First-principles data

Calculations on CaFeOS [Cmc21] (-1.5% biaxial strain in the (001) plane) with DFT (PBE) yield a V/N of 16.7 A^3/atom. Measurements on unstrained CaFeOS (P63mc) find a volume of 17.29 Å³/atom (293 K, diffraction).
Calculations on SiSn [R3m] with PET-OMat-S (machine-learned potential) yield a V/N of 27.8 A^3/atom.
With PBE+U, we obtain for MnFe3Ag3O8 [R-3m, #166] a V/N of 12.4 A^3/atom.
With PET-OMat-S (machine-learned potential), we obtain for Sn3SSe2 [I4/mmm, #139] a V/N of 26.9 A^3/atom.
With r2SCAN meta-GGA, we obtain for Sb [P4/mmm] a V/N of 29.5 A^3/atom. In the lab, Sb (R-3m) shows a volume of 29.96 Å³/atom (4 K, diffraction).
Calculations on AlSc2B3N6 [P3m1, #156] with rev-vdW-DF2 yield a V/N of 10.6 A^3/atom.
With DFT-LDA, we obtain for InAlO3 [P63/mmc] a V/N of 10.7 A^3/atom.
With r2SCAN meta-GGA, we obtain for ZrTa2C3 [P-3m1] (+1.6% uniaxial strain along [0001]) a V/N of 11.8 A^3/atom.
Calculations on GeTa2C2Sn [P3m1, #156] with DFT-LDA yield a V/N of 16.4 A^3/atom.
With MACE-MPA-0 (machine-learned potential), we obtain for Zn2SrSb2 [P-3m1, #164] (2 GPa) a V/N of 26.8 A^3/atom. Measurements on Zn2SrSb2 (P-3m1) at ambient pressure find a volume of 27.06 Å³/atom (diffraction).
With DFT (PBE), we obtain for In4Ni2Dy5 [Pbam, #55] a V/N of 23.4 A^3/atom.
Calculations on SnBaS3 [P63/mmc, #194] with DFT (PBEsol) yield a V/N of 25.1 A^3/atom.
With PET-OMat-S (machine-learned potential), we obtain for GaB3SbAs3 [R3m, #160] a V/N of 17.4 A^3/atom.
With MACE-MPA-0 (machine-learned potential), we obtain for HfLa2BaO6 [R32, #155] (6 GPa) a V/N of 16.7 A^3/atom.
With PET-OMat-S (machine-learned potential), we obtain for FeCo2CSn [P4/mmm, #123] (biaxially strained by -0.75% in the (001) plane) a V/N of 11.2 A^3/atom.
Calculations on L10 AlTi (uniaxial strain ε = +2% along [100]) with DFT (PBEsol) yield a V/N of 15.9 A^3/atom.